VSbO5 [P4/nmm] | vdW-DF2 | volume: 14.7 Å³ per atom
ordered Mg0.4Zn0.6S0.2Se0.8 [No. 160] | PBE0 | volume: 23.7 Å³ per atom
InZr3 [No. 139] | LDA | volume: 21.1 Å³ per atom [experimental value: InZr3 (Pm-3m): volume 22.18 Å³/atom (diffraction)]
Cu3Pt [No. 139] | revTPSS | volume: 12.3 Å³ per atom